First-principles data

- Y2CoSn3 (space group Cm): GGA-PBEsol room-temperature resistivity 76 uOhm cm
- W4Rh (space group R-3m): r²SCAN volumetric mass density 17.83 g/cm³, average nearest-neighbor distance 2.657 angstrom, cell parameter a 4.470 angstrom, c-axis lattice parameter 13.53 angstrom, average of the 8 shortest interatomic distances from the W site 2.720 angstrom
- Pt2CuGa (space group I4/mmm): r²SCAN+SOC calculated E_gap 0.0 eV
- V2PtS4Se2 (space group P3m1), on the lattice of Sn2PtS4Se2: PBEsol+SOC magnetization M 0.3 μB per atom
- SrGeF6 (strontium hexafluorogermanate) (space group R-3): GGA-PBEsol orientationally averaged electronic relative permittivity ε_r,∞ 1.966, directionally averaged long-wavelength refractive index 1.402, birefringence (n_e − n_o) 0.005
- ordered HfTa1.5Nb0.5C3 (space group P-3m1): GGA-PBEsol stiffness matrix element C33 552.9 GPa, stiffness matrix element C44 252.1 GPa, Poisson's ratio (Hill) 0.213, speed of sound (longitudinal, polycrystalline) 6.790 km s⁻¹, polycrystalline transverse sound velocity 4.099 km s⁻¹, Debye temperature from elastic wave velocities 600.6 K
- MoCuAl2 (space group P4/mmm): r²SCAN E_form -0.3 eV atom⁻¹
- MgCd2Hg2O5 (space group P1): r²SCAN (remark: doubtful: the cell and its end members may not have kept one structure) mixing energy relative to MgCd4O5 and MgHg4O5 in the I-4 structure -2.989 meV per atom
- In2Al2N3P (space group C2): PET-OMAD-S (machine-learned potential) average volume per atom 15 Å^3/atom
- In5AlP4As2 (space group P3m1), +2.4% biaxial strain in the (0001) plane: mTASK calculated E_gap 1.5 eV
- L12 VPd3, +1.5% uniaxial strain along [111]: PBEsol+DMFT (remark: not the ground state) largest screened d-shell local moment in the paramagnetic phase 1.763 μ_B, largest equal-time local magnetic moment of any d shell 2.460 μ_B, ratio of the quasiparticle effective mass to the band mass 2.630
- Ag5Cu (space group P4/mmm): LAK average DOS within approximately ±0.2 eV of the Fermi level 0.270 states/eV per atom
- BeZnS2 (space group Pmc21): GLLB-SC CBM effective mass 0.40 mₑ
- 3R-niobium disulphide, +1% biaxial strain in the (0001) plane: r²SCAN+D3(BJ) cell parameter a 3.365 angstrom, c-axis lattice parameter 18.13 angstrom, volumetric mass density 4.399 g/cm³, average nearest-neighbor distance 2.480 angstrom, shortest Nb–X distance (X in the first shell) 2.479 angstrom, maximum distance from Nb to its first-shell neighbors 2.483 angstrom; vs experiment: unstrained NbS2 (R3m): a = 3.34, c = 17.86 Å; unstrained NbS2 (rhombohedral, R3m): density 4.4 g/cm³ (298 K)
- ZrVI6 (space group P-31m), at 8 GPa: DFT-LDA (remark: not the ground state) maximum local spin moment 1.492 μ_B
- ordered Sr0.5Ca0.5PdAu4 (space group Imm2): HSE calculated E_gap 0.0 eV
- L12 TiIr3 (space group Pm-3m): MACE-MPA-0 (machine-learned potential) average volume per atom 15 Å^3/atom; vs experiment: volume 14.21 Å³/atom (diffraction)
- Ba2CaRuO6 (space group I4/m): HSE (remark: not the ground state; doubtful) calculated E_gap 0.5 eV
- Ga4P3Bi (space group R3m): r²SCAN average DOS within approximately ±0.2 eV of the Fermi level 0.104 states/eV per atom
- CsAuF6 (cesium hexafluoroaurate(V)) (space group R-3m): PET-MAD-S 1.6 (machine-learned potential) lowest zone-center optical phonon frequency (negative if imaginary) -56.72 cm⁻¹
- TiMoReS6 (space group Cm): r²SCAN+D3(BJ) cell parameter a 15.27 angstrom, b 3.188 angstrom, c-axis lattice parameter 7.088 angstrom, volumetric mass density 5.384 g/cm³, average nearest-neighbor distance 2.385 angstrom, lattice parameter β (conventional cell) 111.0 degrees
- hexagonal Ni3Sn: PBEsol+DMFT largest screened d-shell local moment in the paramagnetic phase 0.086 μ_B, largest equal-time local magnetic moment of any d shell 0.984 μ_B, ratio of the quasiparticle effective mass to the band mass 1.507
- TiNb7 (space group P4/mmm): SevenNet-l3i5 (machine-learned potential) (remark: without LO-TO splitting) highest Γ-point phonon frequency 201 cm⁻¹
- AgIn (space group Cmcm): PET-OMAD-S (machine-learned potential) average volume per atom 20 Å^3/atom